1. Sr$_{3}$Zn$_{4}$Si$_{2}$ in C2/m, biaxial ε$_{∥}$ = +0.75%, (001) plane: DFT-LDA calculated VBM–CBM gap 0.00 eV
2. Ti2TaNbCo4Al4 in Cm, -1.5% biaxial strain in the (001) plane: r²SCAN calculated VBM–CBM gap 0.00 eV
3. In$_{2}$Ga$_{2}$STe$_{5}$ in Cm: HSE calculated VBM–CBM gap 0.69 eV
4. B4 magnesium selenide: GW (G₀W₀@PBE) calculated VBM–CBM gap 4.14 eV; vs experiment: MgSe (zinc blende, F-43m): band gap 4.05 eV (300 K)
5. Cd$_{2}$HgSe$_{3}$ in Imm2: HSE calculated VBM–CBM gap 0.92 eV
6. barium nickel trioxide in P6$_{3}$mc, biaxial ε$_{∥}$ = +1%, (10$\bar{1}$0) plane: GGA-PBEsol calculated VBM–CBM gap 1.03 eV
7. Sr$_{2}$CPNIBr in Pm, in the Ba$_{2}$CPNIBr lattice: HSE calculated VBM–CBM gap 3.58 eV
8. PbVO3 in P4/mmm: HSE calculated VBM–CBM gap 0.00 eV
9. MgCd$_{3}$S$_{2}$Se$_{2}$ in R3m: PBE0 calculated VBM–CBM gap 2.56 eV
10. Na2MgZrSeS3 in C2/m, C2/m order with 44% unlike pairs: BEEF-vdW calculated VBM–CBM gap 0.96 eV
11. NbCo$_{3}$NiAg in R3m: OFR2 calculated VBM–CBM gap 0.00 eV
12. hexagonal lanthanum sesquioxide in P$\bar{3}$m1: DD-PBE0 calculated VBM–CBM gap 5.70 eV; vs experiment: band gap 5.5 eV (optical edge)
13. Ti$_{3}$VB$_{4}$ in Cm, +0.75% uniaxial strain parallel to [100]: TM calculated VBM–CBM gap 0.00 eV
14. Cd$_{4}$SnSe$_{5}$ in I4/mmm, under uniaxial strain of +1.5% in the [110] direction, other dimensions fixed: r²SCAN calculated VBM–CBM gap 0.00 eV
15. Sb2S7 in P-1: HSE06+D3(BJ) calculated VBM–CBM gap 1.94 eV
16. KNaMnCl$_{6}$ in C2, two-up, one-down spin sequence: r²SCAN calculated VBM–CBM gap 1.71 eV
17. IrAl2 in Fm-3m, +2% uniaxial strain along [111], other dimensions held: HSE calculated VBM–CBM gap 0.00 eV
18. Heusler TiRu$_{2}$Ga in Fm$\bar{3}$m: HSE calculated VBM–CBM gap 0.00 eV
19. trirutile-type magnesium ditantalate, biaxial ε$_{∥}$ = -3%, (001) plane: GGA-PBEsol calculated VBM–CBM gap 3.09 eV; vs experiment: MgTa2O6 (P42/mnm): optical gap 4.28 eV (at an unstated temperature, from the absorption edge in transmission, on a single crystal)
20. Mn4Co5 in I4/mmm: GAM calculated VBM–CBM gap 0.00 eV
21. PtPd$_{15}$ in P$\bar{6}$m2, in the PtAu$_{15}$ lattice: DFT-LDA calculated VBM–CBM gap 0.00 eV
22. Cd$_{3}$Al$_{2}$Se$_{6}$ in R3, in the Zn$_{3}$Al$_{2}$Se$_{6}$ lattice: GW (G₀W₀@r²SCAN) calculated VBM–CBM gap 2.81 eV
23. InGaAlSb$_{3}$ in Cm, +3% uniaxial strain parallel to [001]: r²SCAN+D3(BJ)-ATM calculated VBM–CBM gap 0.55 eV
24. NaSr$_{2}$Fe$_{2}$N$_{3}$ in Cc: HSE calculated VBM–CBM gap 1.68 eV
25. CdGe$_{3}$C$_{2}$ in P3m1: r²SCAN calculated VBM–CBM gap 0.00 eV
26. GaBP$_{2}$ in P$\bar{4}$m2: HSE calculated VBM–CBM gap 1.17 eV
27. CdMg$_{2}$S$_{2}$Se in R3m: r²SCAN-L calculated VBM–CBM gap 1.91 eV
28. AlB2-type CrB2 in P6/mmm, -1% uniaxial strain along [0001]: LAK calculated VBM–CBM gap 0.00 eV; vs experiment: unstrained CrB2 (P6/mmm): band gap 0 eV (a metal, no gap)
29. NaLi2WF6 in R-3: r²SCAN (remark: doubtful: a missing or small moment may come from starting with too little spin, or none) calculated VBM–CBM gap 0.00 eV
30. CIN in Pmmn: evGW@r²SCAN calculated VBM–CBM gap 8.30 eV
31. PbGe$_{7}$ in P$\bar{4}$m2: HSEsol calculated VBM–CBM gap 0.00 eV
32. Ni$_{8}$CuAu$_{3}$ in P$\bar{6}$m2, at 6 gigapascals: PBEsol+DMFT calculated VBM–CBM gap 0.00 eV